Simulation summary

* GaAlO₃ [R3m]: SevenNet-0 (machine-learned potential) bulk modulus B0 187 GPa
* BP, atomically thin sheet: HSEsol ionization potential (IP) 5.4 eV
* Ba₂SnTiO₆ [Fm3̄m]: GW (G0W0 from PBEsol) calculated lowest direct band-gap energy E_dir 4.374 eV
* MoSSe [P63mc]: LDA cell volume per atom 18 Å³/atom
* Zn₄SSe₂Te [Pm]: GLLB-SC calculated lowest direct band-gap energy E_dir 1.296 eV
* TiMoCr₂ [Fm3̄m]: revPBE formation energy per atom 0.0 eV/atom
* L12 Pd₃Fe: PW91 average electron speed at the Fermi level 3.299 10⁵ m/s, DOS spin polarization near EF -44.02 %, largest single-site spin moment (m_max) 3.319 Bohr magnetons; vs lab value: ordered moment 3 μB (for Fe, neutron diffraction)
* HfZr2N3 [C2/m], C2/m order: r2SCAN calculated Eg 0.0 eV